According to SevenNet-0 (machine-learned potential), alpha-HGaO2 (space group Pnma) has a mean atomic volume of 9 Å3/atom. In experiments on it, the volume is 8.21 Å³/atom (303 K, diffraction).
At the MACE-MPA-0+D3(BJ) (machine-learned potential) level, 1T-HfS2 (space group P-3m1, #164) (biaxially strained by +3% in the (0001) plane) shows a mean atomic volume of 23 Å3/atom.
At the PET-OMAD-S (machine-learned potential) level, HfFeSe (space group F-43m, #216) shows a mean atomic volume of 16 Å3/atom.
At the PET-OMAD-S (machine-learned potential) level, 4H-ZnS (space group P63mc) (started as P63mc (form 2)) shows a mean atomic volume of 19 Å3/atom. As measured, it has a volume of 19.81 Å³/atom (4-layer polytype, diffraction).
At the PBEsol level, half-Heusler MgNiBi (space group F-43m, #216) (under 1 GPa pressure) shows a mean atomic volume of 19 Å3/atom.
At the GFN1-xTB (tight binding) level, HfTi6C7 (space group R-3m, #166) (under 8 GPa pressure) shows a mean atomic volume of 10 Å3/atom.
At the SevenNet-l3i5 (machine-learned potential) level, Sc3InN4 (space group C2/m) shows a mean atomic volume of 12 Å3/atom.
At the MACE-MPA-0+D3(BJ) (machine-learned potential) level, BiAsTe2 (space group P3m1, #156) shows a mean atomic volume of 30 Å3/atom.
At the PBE level, GaAl2BBi4 (space group P3m1) shows a mean atomic volume of 30 Å3/atom.
At the PBE+U level, NaFeCrF6 (space group P1, #1) shows a mean atomic volume of 13 Å3/atom.
At the rigid-ion Morse (force field) level, Ni2SiO4 (space group Fd-3m, #227) (biaxially strained by +1.2% in the (111) plane) shows a mean atomic volume of 10 Å3/atom. Experimentally, unstrained Ni2SiO4 (Fd-3m) has a volume of 9.30 Å³/atom (293 K, diffraction).
According to MACE-MPA-0 (machine-learned potential), AgCu2Ga (space group P4/mmm, #123) (biaxially strained by +2% in the (001) plane) (remark: doubtful: it relaxed to a cell whose proportions differ from the given one's by over 8%) has a mean atomic volume of 14 Å3/atom.
At the GFN1-xTB (tight binding) level, B2NAs (space group C2/m, #12) (biaxially strained by -2% in the (001) plane) shows a mean atomic volume of 10 Å3/atom.
According to SevenNet-0 (machine-learned potential), Nb4Co7Cu (space group P2/m, #10) (uniaxially strained by +1% along [001]) has a mean atomic volume of 13 Å3/atom.
According to bond-order (force field), wurtzite ZnTe has a mean atomic volume of 27 Å3/atom. When ZnTe (P63mc) is measured, the volume is 27.59 Å³/atom (diffraction).
At the PET-MAD-S 1.6 (machine-learned potential) level, ordered Hf0.5Zr0.5NbO4 (space group P-4m2, #115) (biaxially strained by +1% in the (001) plane) shows a mean atomic volume of 11 Å3/atom.
At the PBE level, NiCu (space group P-6m2, #187) shows a mean atomic volume of 11 Å3/atom.
According to vdW-DF-cx, Ba2HfPbO6 (space group P4/mmm, #123) has a mean atomic volume of 15 Å3/atom.
According to LDA, SnGeSb2Te5 (space group Cm, #8) (biaxially strained by +2% in the (010) plane) has a mean atomic volume of 32 Å3/atom.
According to EAM (force field), Fe3CoPt4 (space group C2/m, #12) (uniaxially strained by +1% along [001]) has a mean atomic volume of 13 Å3/atom.
According to PET-MAD-S 1.6 (machine-learned potential), Cd7Si (space group P4/mmm) (+0.5% uniaxial strain along [001]) has a mean atomic volume of 21 Å3/atom.
According to PBE, Sr3Hg2 (space group P4/mbm, #127) has a mean atomic volume of 37 Å3/atom.
According to PBE, Nb2Mo3Co3 (space group Amm2, #38) has a mean atomic volume of 14 Å3/atom.
According to rigid-ion Morse (force field), ordered Ge0.75Si0.25O2 (space group P2/m, #10) has a mean atomic volume of 9 Å3/atom.
At the r2SCAN level, V2Se5 (space group I4/mmm, #139) shows a mean atomic volume of 34 Å3/atom.
At the PBE level, TaVTe8 (space group P422, #89) (biaxially strained by +2.4% in the (110) plane) shows a mean atomic volume of 31 Å3/atom.
At the SevenNet-l3i5 (machine-learned potential) level, KBiTi2O6 (space group Amm2) shows a mean atomic volume of 13 Å3/atom.
At the PET-OMAD-S (machine-learned potential) level, Ga7N4As3 (space group R3m, #160) shows a mean atomic volume of 16 Å3/atom.
At the LDA level, ordered Sn0.3Ge0.4Si0.3 (space group Cm, #8) (biaxially strained by -2% in the (001) plane) shows a mean atomic volume of 23 Å3/atom.
At the PBEsol level, MgF2 (space group P3121, #152) shows a mean atomic volume of 22 Å3/atom. In the lab, MgF2 (P42/mnm) shows a volume of 10.88 Å³/atom (diffraction).
At the PBE level, RuGe (space group F-43m, #216) shows a mean atomic volume of 21 Å3/atom.
At the PBE+D3(BJ)-ATM level, ordered Ba0.5Sr0.5HfO3 (space group P4/mmm, #123) (uniaxially strained by -2% along [010]) shows a mean atomic volume of 14 Å3/atom.